Simulation summary

CuLaSb (space group No. 194)
functional: DFT-r2SCAN
bulk modulus: 79 GPa

ScTl<sub>2</sub>LiCl<sub>6</sub> (space group No. 225)
functional: DD-r2SCANH with spin-orbit coupling
theoretical band gap: 6.07 eV

MgHg2 (space group Pnma)
functional: DFT-r2SCAN
density: 10.77 g/cm³
energy above competing phases: 30 meV/atom
cohesive energy: 1.00 eV/atom
states at Fermi level: 0.35 per eV per atom

TiSr<sub>2</sub>GeO<sub>6</sub> (space group No. 123)
functional: DFT-r2SCAN
formation energy: -2.96 eV/atom

chalcopyrite BeGeN<sub>2</sub>
functional: DFT-r2SCAN
volume: 9.2 Å³/atom

V3O5 (space group Cc)
functional: r2SCAN+U
density: 4.69 g/cm³
energy above competing phases: -10 meV/atom
measured: V3O5 (P2/c): density 4.73 g/cm³

Nb<sub>3</sub>HfGe (space group No. 139)
functional: DFT-r2SCAN
energy above competing phases: 61 meV/atom
states at Fermi level: 0.79 per eV per atom

MnLiK<sub>2</sub>P<sub>2</sub> (space group No. 115)
functional: DFT-PBE
volume: 22.9 Å³/atom

CrOF (space group No. 31)
functional: DFT-PBE
formation energy: -2.22 eV/atom

Li5CuN2 (space group Immm)
functional: DFT-HSE06
theoretical band gap: 1.25 eV

Cu6TaVS8 (space group F-43m)
functional: DFT-HSE06
theoretical band gap: 2.22 eV

Be<sub>2</sub>NaKP<sub>2</sub> (space group No. 11)
functional: DFT-r2SCAN
magnetic moment: 0.00 μB/atom

VTiN<sub>2</sub> (space group No. 141)
functional: DFT-r2SCAN
shear modulus: 184 GPa
Young's modulus: 453 GPa

NiCo<sub>6</sub> (space group No. 148)
functional: DFT-r2SCAN
density: 9.11 g/cm³
energy above competing phases: 26 meV/atom
cohesive energy: 4.70 eV/atom
states at Fermi level: 0.89 per eV per atom

MnCoCdSe<sub>4</sub> (space group No. 74)
functional: DFT-r2SCAN
formation energy: -0.55 eV/atom

Li2TiO3 (space group Immm)
functional: DFT-r2SCAN
volume: 8.5 Å³/atom
measured: Li2TiO3 (C2/c): volume 8.86 Å³/atom (diffraction)

ordered In<sub>0.5</sub>Al<sub>0.5</sub>As (space group No. 160)
functional: DFT-r2SCAN
volume: 25.6 Å³/atom

PbF<sub>2</sub> (space group No. 189)
functional: r2SCAN+rVV10
density: 8.90 g/cm³
energy above competing phases: 15 meV/atom
cohesive energy: 4.20 eV/atom
measured: PbF2 (phase not stated): density 8.24 g/cm³ (293 K, one of two values), cohesive energy 3.51 eV per atom (heats of formation)

TaRbF<sub>6</sub> (space group No. 132)
functional: DFT-r2SCAN
formation energy: -3.51 eV/atom

rubidium titanium fluoride RbTiF4 (space group No. 51)
functional: r2SCAN+rVV10
magnetic moment: 0.00 μB/atom

AlRhVTi (space group No. 216)
functional: DFT-PBE
magnetic moment: 0.75 μB/atom

WKF<sub>6</sub> (space group No. 44)
functional: r2SCAN+U
formation energy: -2.90 eV/atom
measured: WKF6 (phase not stated): formation enthalpy -2224 kJ/mol (single crystal)

PtGdLa (space group No. 62)
functional: DFT-r2SCAN
bulk modulus: 63 GPa

MnSbO<sub>4</sub> (space group No. 88)
functional: r2SCAN+rVV10
magnetic moment: 0.67 μB/atom